Yb2Si2O7 (C2/m): calculated and measured properties

Volume. Calculations give 12.65 Å³/atom with r2SCAN. Experiment gives 12.62 Å³/atom (diffraction).

Poisson's ratio. Calculations give 0.31 with r2SCAN. Experiment gives 0.31.

Density. Calculations give 6.14 g/cm³ with r2SCAN. In the lab it is 6.15 g/cm³ (keiviite, monoclinic, thortveitite group), 5.95 g/cm³ (keiviite-(Yb), thortveitite type, single crystal, natural mineral, some Y substitution), 6010 kg/m³, or 6.01 g/cm³ (293 K) and 6.04 g/cm³ (keiviite-(Yb), thortveitite type, single crystal, calculated from natural mineral's cell, X-ray).

Lattice thermal conductivity at 300 K. Calculations give 7.8 W/(m K) with r2SCAN. In the lab it is 5.5 W/(m K) (thermal conductivity, polycrystal, 295 K, steady-state thermoreflectance) and 4.45 W/(m K) (thermal conductivity, 295 K).